Simulation summary

## HfSiO4 (hafnium orthosilicate) (space group F-43m)
r2SCAN meta-GGA results
remark: without LO-TO splitting
highest optical phonon frequency at Γ: 1085 cm⁻¹
experiment: HfSiO4 (I41/amd): highest zone-centre phonon = 1022 cm⁻¹ (powder, Raman spectroscopy)